KU2S6 (space group #71)
functional: LDA
remark: doubtful: it includes the strain energy of another functional's geometry
formation energy: -1.3 eV/atom

Pb3Te4 (space group #166)
functional: HSE06
calculated band gap: 0.0 eV

Tl2CrF6 (space group #164)
functional: LDA
formation energy: -2.6 eV/atom

Pt3Pd2In (space group Fddd), -2% biaxial strain in the (001) plane
functional: r2SCAN
volume: 16 Å³/atom

CrV2CN2 (space group #139), same cell size and shape as CrNb2CN2
functional: v2-sregTM
remark: doubtful
density of states within about 0.2 eV of the Fermi level: 0.597 states/eV per atom
spin polarisation near the Fermi level: -36.74 %
largest spin moment on one atom: 2.267 μB

cobalt metaphosphate (space group #162), same cell size and shape as CoAs2O6
functional: optPBE-vdW
elastic constant C44: 35.01 GPa
largest spin moment on one atom: 2.658 μB
Poisson's ratio (Hill average): 0.222
longitudinal speed of sound in a polycrystal: 6.418 km/s
transverse speed of sound in a polycrystal: 3.836 km/s
elastic Debye temperature: 580.4 K

Al4Fe2IrRh (space group #123)
functional: PBEsol
volume: 12 Å³/atom

FeRuPt4Ni4 (space group #99), +1.5% (110) biaxial strain
functional: HSE06
remark: doubtful
energy relative to the unstrained cell: 2.236 meV/atom
mean in-plane stress, positive in tension: 2.824 GPa

V4N (space group #221), same cell size and shape as Mn4N
functional: LDA
density of states within about 0.2 eV of the Fermi level: 1.056 states/eV per atom

CN6O (space group #62), at 1 GPa
functional: r²SCAN+D3(BJ)
onset of strong absorption (10 per μm): 3.977 eV
reflectance at 589 nm: 11.89 %
refractive index at 589 nm: 2.053
extinction coefficient at 589 nm: 0.000
refractive index at 193 nm: 2.004
extinction coefficient at 193 nm: 0.461

C18H10O4 (space group #2)
functional: r²SCAN+D3(BJ)-ATM
volume: 10 Å³/atom
experimental value: volume 10.14 Å³/atom (173 K, diffraction)

strontium peroxide (space group #139), +2% strain along the [100] axis, no transverse cell relaxation
functional: r²SCAN+SOC
calculated band gap: 3.4 eV

weberite-type La3NbO7 (space group #62)
functional: PET-OMat-S (machine-learned potential)
volume: 15 Å³/atom
experimental value: volume 14.94 Å³/atom (diffraction)

α-magnesium sesquicarbide, at 3 GPa
functional: mTASK
median energy of the optical transitions: 6.074 eV

CuInSn2O6 (space group #146)
functional: MS2
remark: doubtful: the average over energy may be far from the value at the Fermi level itself, and can even change the other way
density of states within about 0.2 eV of the Fermi level: 0.744 states/eV per atom

C6H10Cl4N4Pt (space group #2)
functional: HISS
remark: doubtful
hole mass (harmonic mean over directions): 4.721 m_e

CdZn4SeTe4 (space group #8), applied [0001]–[1-100] shear of +1.2%
functional: PBEsol
remark: doubtful: it relaxed to a cell whose proportions differ from the given one's by over 8%
hole mass (harmonic mean over directions): 0.200 m_e
energy relative to the unstrained cell: 0.231 meV/atom
shear stress: 0.223 GPa

Ba2IrCuGa4 (space group #38)
functional: PBEsol
density of states within about 0.2 eV of the Fermi level: 0.561 states/eV per atom

W2MoO6 (space group #162)
functional: LAK
density of states within about 0.2 eV of the Fermi level: 0.392 states/eV per atom

HfCoGa5 (space group #123)
functional: HISS
density of states within about 0.2 eV of the Fermi level: 0.280 states/eV per atom

Ti4Mn3Fe (space group #139), +0.8% [001] uniaxial strain
functional: SevenNet-0 (machine-learned potential)
energy relative to the unstrained cell: 0.785 meV/atom
uniaxial stress, positive in tension: 2.403 GPa

Nb3CrAl2Ge2 (space group #156)
functional: PBEsol
remark: not the ground state; without LO-TO splitting
highest zone-center phonon: 364 cm-1

indium(III) selenide (space group #166), at 2 GPa
functional: LAK
remark: doubtful
density of states within about 0.2 eV of the Fermi level: 0.794 states/eV per atom

C10H8I2N2Pt (space group #15), at 4 GPa
functional: optB88-vdW
remark: doubtful
hole mass (harmonic mean over directions): 2.208 m_e

hexagonal close-packed nickel
functional: MEAM (force field)
shear modulus (Hill average): 94.71 GPa
Young's modulus (Hill average): 243.1 GPa
energy relative to the fcc structure: 20.68 meV/atom
Poisson's ratio (Hill average): 0.283
longitudinal speed of sound in a polycrystal: 5.930 km/s
transverse speed of sound in a polycrystal: 3.260 km/s
experimental value: Ni (Fm-3m): shear modulus 80 GPa, Young's modulus 207 GPa, longitudinal speed of sound 5814 m/s (293 K, unmagnetized, hard), transverse speed of sound 2960 m/s (from measured elastic properties); Ni (phase not stated): Poisson's ratio 0.31 (298 K, typical handbook value, wrought metal)

CaBAsO5 (space group #152)
functional: SevenNet-l3i5 (machine-learned potential)
elastic constant C11: 116.7 GPa
elastic constant C12: 86.52 GPa
elastic constant C13: 45.30 GPa
elastic constant C33: 210.7 GPa
elastic constant C44: 3.16 GPa

Ba4Sn3Ge9 (space group Cm), +1.6% uniaxial strain along [001]
functional: PBEsol
volume: 25 Å³/atom

Na2SrMnP2O8 (space group #164)
functional: r2SCAN
remark: doubtful
hole mass (harmonic mean over directions): 3.436 m_e

Pb2SSe, ultrathin sheet, ε_biax = +0.8% in plane
functional: CHGNet 0.3.0 (machine-learned potential)
energy relative to the unstrained cell: 0.535 meV/atom
mean in-plane stress, positive in tension: 0.226 N/m

NbPt4S4Se6 (space group P3m1)
functional: r²SCAN+D3(BJ)
density: 7.934 g/cm³
mean distance to the nearest neighbour: 2.474 Å
lattice constant a: 3.613 Å
lattice constant c: 27.32 Å
mean distance from the Nb site to its 6 nearest neighbours: 2.573 Å

Pb5HgSe3Te3 (space group #156)
functional: GFN1-xTB (tight binding)
remark: without LO-TO splitting
highest zone-center phonon: 191 cm-1

potassium thioarsenate (space group #217)
functional: LDA
hole mass (harmonic mean over directions): 1.289 m_e